Simulation summary

chromium niobium oxide Cr2NbO6 [Pbcn, no. 60] / r2SCAN+U / calculated bandgap: 0.18 eV
Zn6In3GaAl2S15 [P31m, no. 157] / HSE06 / calculated bandgap: 2.30 eV
niobium chromium carbide NbCr2C2 [P-3m1, no. 164] / r2SCAN / calculated bandgap: 0.00 eV
strontium scandate [Cmcm, no. 63] / HSE06 / calculated bandgap: 4.47 eV
Ca2Al2O5 [Ima2] / HSE06 / calculated bandgap: 5.30 eV
silver titanyl phosphate [Pnna, no. 52], no spin / r2SCAN+rVV10 / calculated bandgap: 2.59 eV
chromium(II) orthosilicate [Fddd, no. 70] / HSE06 / calculated bandgap: 4.11 eV
K4CdSF4 [I4/mmm, no. 139] / HSE06 / calculated bandgap: 0.97 eV
copper(II) molybdate [Cmcm, no. 63] / HSE06 / calculated bandgap: 3.67 eV
silver platinum selenide AgPtSe2 [P21/m, no. 11] / r2SCAN+rVV10 / calculated bandgap: 0.00 eV
Bi2CuCoO6 [P1] / HSE06+D3 / calculated bandgap: 2.08 eV
copper hafnium oxide Cu2HfO4 [I41/a, no. 88] / r2SCAN / calculated bandgap: 1.06 eV
Zn3TeSe2O4 [P21/c, no. 14] / r2SCAN+rVV10 / calculated bandgap: 1.45 eV
lanthanum bismuth palladium sulfide LaBiPdS5 [P21/c, no. 14] / r2SCAN+rVV10 / calculated bandgap: 1.02 eV
barium strontium bismuth fluoride BaSrBiF7 [C2/m, no. 12], no spin / r2SCAN / calculated bandgap: 5.04 eV
quartz-type boron phosphate / HSE06 / calculated bandgap: 9.31 eV
Rb2KZrSeIF4 [I4mm] / HSE06 / calculated bandgap: 4.79 eV
mercury manganese telluride HgMn4Te4 [P4/nmm, no. 129] / r2SCAN+rVV10 / calculated bandgap: 0.64 eV
Ag2RuCO2F6 [P-1, no. 2] / HSEsol / calculated bandgap: 2.34 eV
MnAl2VTeSe4 [Pm] / HSE06 / calculated bandgap: 0.69 eV
CaB2C2 [I4/mcm] / r2SCAN+rVV10 / calculated bandgap: 0.64 eV
Sc2O2Te [P63/mmc] / HSE06 / calculated bandgap: 0.54 eV
MnScThO5 [P-1] / r2SCAN+U / calculated bandgap: 1.82 eV
gallium aluminum oxide GaAlO3 [Pna21, no. 33] / r2SCANh / calculated bandgap: 5.17 eV [measured: GaAlO3 (alloy, R-3c): band gap 6.45 eV (film, XPS energy-loss onset)]
copper magnesium oxide Cu4MgO5 [C2/c, no. 15] / r2SCAN / calculated bandgap: 0.95 eV
germanium diselenide [P42/nmc, no. 137], no spin / r2SCAN+rVV10 / calculated bandgap: 0.50 eV [measured: GeSe2 (amorphous): optical gap 2.2 eV (optical absorption)]
CrGeV2O6 [R3] / r2SCAN+rVV10 / calculated bandgap: 0.69 eV
iron molybdenum oxide Fe2MoO6 [R3m, no. 160] / r2SCAN / calculated bandgap: 1.55 eV
Cs6CdGe8 [Fmm2] / HSE06 / calculated bandgap: 1.64 eV
dibromine trioxide [P-1, no. 2] / HSE06 / calculated bandgap: 2.32 eV
molybdenum(V) sulfide [C2/c, no. 15] / r2SCAN+rVV10 / calculated bandgap: 0.00 eV
Bi4Te5 [C2/m] / HSE06+D3 / calculated bandgap: 0.00 eV